Simulation summary

| crystal | symmetry | case | method | remark | result | measured |
|---|---|---|---|---|---|---|
| ZnSiPAs | Cc | - | MACE-MPA-0 (machine-learned potential) | - | lowest optical phonon at the zone centre (negative if imaginary) 90.04 cm⁻¹ | - |
| monoclinic K$_{2}$Te$_{5}$ | C2/m | - | PBEsol | - | lowest optical phonon at the zone centre (negative if imaginary) 42.13 cm⁻¹ | - |
| rhombohedral Mg$_{2}$Fe$_{3}$Ge | R$\bar{3}$m | - | PET-OMat-S (machine-learned potential) | - | lowest optical phonon at the zone centre (negative if imaginary) 130.5 cm⁻¹ | - |
| Sc2GeO5 | C2/c | -2% uniaxial strain along [010] | PBEsol | - | lowest optical phonon at the zone centre (negative if imaginary) 89.53 cm⁻¹; mean electronic relative permittivity 3.994; long-wavelength refractive index (mean over directions) 1.999 | - |
| monoclinic SnSiO$_{3}$ | P2/c | - | PBEsol | - | lowest optical phonon at the zone centre (negative if imaginary) 34.32 cm⁻¹; mean electronic relative permittivity 4.018; long-wavelength refractive index (mean over directions) 2.005 | - |
| ScPtAuCu | Pmmm | - | PBEsol | - | lowest optical phonon at the zone centre (negative if imaginary) 78.74 cm⁻¹ | - |
| tetragonal MnAg$_{3}$ | I4/mmm | - | r2SCAN | not the ground state | lowest optical phonon at the zone centre (negative if imaginary) 79.65 cm⁻¹ | - |
| tetragonal Mg$_{2}$CuScS$_{4}$ | I$\bar{4}$2m | - | PBEsol | - | lowest optical phonon at the zone centre (negative if imaginary) 84.52 cm⁻¹ | - |
| Ba2CuO2ClBr | I4mm | - | MACE-MPA-0 (machine-learned potential) | - | lowest optical phonon at the zone centre (negative if imaginary) 60.62 cm⁻¹ | - |
| tetragonal La$_{4}$Si$_{2}$O | I4/mmm | - | MACE-MPA-0 (machine-learned potential) | - | lowest optical phonon at the zone centre (negative if imaginary) 37.51 cm⁻¹ | - |
| monoclinic Co$_{2}$Ag$_{2}$CuIr | C2/m | - | PBEsol | - | lowest optical phonon at the zone centre (negative if imaginary) 34.88 cm⁻¹ | - |
| vacancy-ordered double perovskite rubidium hexachloroplatinate | - | +1% (001) biaxial strain | r2SCAN | - | lowest optical phonon at the zone centre (negative if imaginary) 45.72 cm⁻¹; mean electronic relative permittivity 3.075; long-wavelength refractive index (mean over directions) 1.754; birefringence (extraordinary less ordinary index) 0.001 | unstrained Rb2PtCl6 (Fm-3m): refractive index 1.817 (powder, at 589 nm, grain immersion in white light) |
| tetragonal HfZrAg | I4mm | - | N12 | - | lowest optical phonon at the zone centre (negative if imaginary) 106.2 cm⁻¹ | - |
| orthorhombic SrAg$_{2}$AlSe$_{4}$ | I222 | - | PET-OMat-S (machine-learned potential) | - | lowest optical phonon at the zone centre (negative if imaginary) 44.42 cm⁻¹ | - |
| tetragonal Fe$_{3}$CoNi$_{12}$ | P4/mmm | - | EAM (force field) | - | lowest optical phonon at the zone centre (negative if imaginary) 83.93 cm⁻¹ | - |
| C6H18Cr2N12 | R-3 | at 2 GPa | r2SCAN+rVV10 | - | lowest optical phonon at the zone centre (negative if imaginary) 69.48 cm⁻¹ | - |